The (11-20) surface of GaAlP2 [P3m1] (5.8 Å film) was studied in PBE, where its ionization potential (IP) equals 5.72 eV.

Within r2SCAN+rVV10, a sheet of Sb2S3 [R-3m] (1 layer) is found to have an ionization potential (IP) of 5.98 eV.

Within PBE, a (001) film of SiO2 (about 7 Å thick) is found to have an ionization potential (IP) of 8.07 eV.

Within HSE06@PBE, the (112̄0) surface plane of ordered Cd₀.₅Hg₀.₅S [R3m] (film 4.1 angstroms in thickness) is found to have an ionization potential (IP) of 6.32 eV.

A sheet of BiSbSTe2 [R3m] (2 layers) was studied in PBE+D3(BJ) (remark: doubtful), where its ionization potential (IP) equals 4.47 eV.

Within PBE+D3, a two-dimensional structure of 4H-SnS₂ (thickness of 4 layers) (remark: doubtful) is found to have an ionization potential (IP) of 6.61 eV. Experimentally, SnS2 (P-3m1) has an ionisation energy of 6.44 eV (single crystal, 300 K, slight surface contamination, possible band bending, XPS).

Within r2SCAN, a two-dimensional structure of ordered Hf₀.₅Ti₀.₅Se₂ is found to have an ionization potential (IP) of 5.56 eV.

The (100) surface plane of γ-P₃N₅ (film 3.9 angstroms in thickness) was studied in r2SCAN, where its ionization potential (IP) equals 5.12 eV.

Within r2SCAN+rVV10, a two-dimensional structure of α-SnO [P4/nmm] (thickness of 4 layers) is found to have an ionization potential (IP) of 4.38 eV. As measured, SnO (P4/nmm) has an ionisation energy of 4.65 eV (film, p-type, measured in air, photoelectron spectroscopy in air).

A (110)-oriented slab of LiAlF₄ (approximately 9 Å thick) was studied in HSE06@PBE, where its ionization potential (IP) equals 11.49 eV.

Within PBE, the (100) surface plane of AuPS₄ [I4̄] (film 13.1 angstroms in thickness) is found to have an ionization potential (IP) of 5.80 eV.

Within rev-vdW-DF2, a two-dimensional structure of ordered In₀.₅Ga₀.₅S [R3m] (thickness of 4 layers) (remark: doubtful) is found to have an ionization potential (IP) of 5.39 eV.

The (010) surface plane of Ta₂O₅ [Pmmn] (film 19.5 angstroms in thickness) was studied in PBEsol, where its ionization potential (IP) equals 5.64 eV.

Within r2SCAN+rVV10, a two-dimensional structure of orthorhombic GeSe (thickness of 2 layers) is found to have an ionization potential (IP) of 4.70 eV. When GeSe (orthorhombic (GeS-type, Pnma)) is measured, the ionisation energy is 5.47 eV (photoemission).

The (111) surface plane of alpha-Sn (11.3 Å layer with hydrogen surface passivation) was studied in PBEsol+D3, where its ionization potential (IP) equals 4.42 eV.

A two-dimensional structure of PAsO₄ [Pnma] (1L) was studied in optB88-vdW, where its ionization potential (IP) equals 8.72 eV.

Within PBEsol, the (110) surface plane of CaV₂O₆ [C2/m] (film 13.8 angstroms in thickness) is found to have an ionization potential (IP) of 7.26 eV.

Within HSE03, a two-dimensional structure of WS₂ [P6₃/mmc] (1L) is found to have an ionization potential (IP) of 5.96 eV. Experiment gives WS2 (R3m) an ionisation energy of 5.74 eV (film, 1 layer).

Within LDA, a two-dimensional structure of SnHfO₃ [R3̄] (thickness of 2 layers) is found to have an ionization potential (IP) of 5.08 eV.

Within PBEsol, the (112̄0) surface plane of ordered In₀.₄Ga₀.₆As [R3m] (film 6.2 angstroms in thickness) is found to have an ionization potential (IP) of 4.99 eV.

Within LAK, a two-dimensional structure of Ge₂CO₂ [I4̄m2] (thickness of 2 layers) is found to have an ionization potential (IP) of 8.00 eV.

Within LDA, the (110) surface plane of rocksalt BaS [Fm3̄m] (film 17.8 angstroms in thickness) is found to have an ionization potential (IP) of 4.03 eV. In the lab, BaS (cubic, Fm-3m) shows an ionisation energy of 4.9 eV (298 K, photoelectric threshold).

A (112̄0)-oriented slab of ZnSe (~8 Å thick, outermost Se replaced by S) was studied in PBE, where its ionization potential (IP) equals 6.04 eV.

Within LDA, a sheet of 2H-WTe2 [P63/mmc] (1 layer) is found to have an ionization potential (IP) of 4.91 eV.